Calculated properties

CdZn2S3 (Cmc21) | MACE-MPA-0 (machine-learned potential) | bulk modulus B_0: 64 GPa
AgNCO (Cmcm), Cl substituting for O, 12.5% Cl | HISS | theoretical largest energy gap near the Fermi level: 3.168 eV | theoretical energy gap between occupied and unoccupied states: 0.617 eV | M_tot per cell: 1 μ_B | largest local magnetic moment (spin contribution): 0.312 μ_B [experimental value: undoped AgNCO (Cmcm): optical gap = 4.0 eV (optical)]